Formula; Space group; System; measured; Functional; Remark; Result
ordered Hf0.25Ti0.75O2; Cmmm; -; -; PBE; -; ΔEf -3.15 eV atom⁻¹
In2GaSbAs2; P3m1; neutral In-on-As antisite (site 3 of 4), 48-atom cell, from the pure elements; -; PET-OMat-S (machine-learned potential); -; defect formation enthalpy ΔHf 1.23 eV
Sn7La3(100) slab; Cmmm; 9.1 Å thick; -; r2SCAN; -; surface energy per unit area 0.75 J/m^2
Ag(0001) slab; R-3m; 14.2 Å thick; Ag (Fm-3m): work function = 4.7 eV (mean of literature values); PW91; -; E_vac − EF 4.40 eV
Al4As3P; P-43m; -; -; LDA; -; electron band mass 0.31 m₀
Na2MgPb; P63/mmc; (10-10) surface, 17.8 Å film; -; WC; doubtful: it includes the strain energy of another functional's geometry; surface energy per unit area 0.66 J/m^2
Al4CuRu; P4/mmm; neutral V_Al, simulation box of 24 atoms; -; PBEsol; -; DOS near EF (about ±0.4 eV) 0.369 states/eV per atom
Mn6ZnGaN2; Fm-3m; -; -; MACE-MPA-0 (machine-learned potential); -; bulk elastic modulus 141 GPa
KCl; -; -; a = 6.28 Å (298 K, x-ray diffraction), density = 2 g/cm³ (sylvite, specific gravity); r2SCAN; -; "lattice constant a 6.289 Å; crystallographic density Dx 1.991 g/cm3; mean nearest-neighbor separation 3.144 Å; minimum atomic pair distance r_min 3.144 Å"
SnS2(001) slab; Fd-3m; 7.8 Å thick; bulk SnS2 (P-3m1): smallest direct gap = 2.88 eV (optical measurement); HSE06; -; calculated Eg^dir 1.937 eV
ordered Cd0.2Zn0.8S(11-20) slab; R3m; 3.8 Å thick; -; PBE; -; CBM depth below vacuum 3.11 eV
InGaSe2; R3m; sheet, 2 layers; -; PBEsol+D3(BJ); doubtful; CBM depth below vacuum 4.78 eV
Ru2WTi(110) slab; P4/mmm; 6.3 Å thick; -; LDA; -; DOS near EF (about ±0.2 eV) 0.743 states/eV per atom
ordered WS0.5Se1.5; P3m1; neutral V_Se (site 1 of 3), simulation box of 24 atoms; -; PBE+D3(BJ); -; "mean outward relaxation of the nearest neighbours around the defect -0.076 Å; maximum host-atom displacement 0.096 Å"
PtSnS2Se2; Pm; -; -; vdW-DF-cx; doubtful: it includes the strain energy of another functional's geometry; ΔEf -0.46 eV atom⁻¹
Zr2CS MAX phase; P63/mmc; -; -; PBEsol; -; DOS near EF (about ±0.4 eV) 0.224 states/eV per atom
Zn5MgO6; R3; -; -; rSCAN; doubtful: it includes the strain energy of another functional's geometry; ΔEf -1.89 eV atom⁻¹
LiSb; P4/mmm; Au substituting for Li, 1 in 16; -; PBEsol; doubtful; DOS near EF (about ±0.4 eV) 0.348 states/eV per atom
Zr3Se2S4; P-1; sheet, 2 layers; -; LDA; -; CBM depth below vacuum 5.54 eV
ordered Sc0.5In0.5N; Pmmn; -; -; rev-vdW-DF2; -; calculated Eg^dir 1.959 eV
GeSe; -; neutral Se vacancy in a sheet, 36-atom cell; -; HSEsol; -; "calculated largest energy gap near the Fermi level 0.905 eV; calculated HOMO-LUMO gap 0.905 eV"
Ga4TeSe2S; P3m1; Pb substituting for Ga (site 2 of 4), 1 in 16; -; PBE+D3(BJ); doubtful: the moment doesn't fit the electron count, so bands are partly filled on this k-mesh; "cell spin magnetic moment 0.724 μ_B; highest spin magnetic moment among all atomic sites 0.077 μ_B"
SnPdNiAu(11-20) slab; P3m1; 4.0 Å thick; -; PBEsol; doubtful; DOS near EF (about ±0.2 eV) 0.670 states/eV per atom
VN(10-10) slab; P63/mmc; 9.5 Å thick; -; LDA; -; DOS near EF (about ±0.2 eV) 0.617 states/eV per atom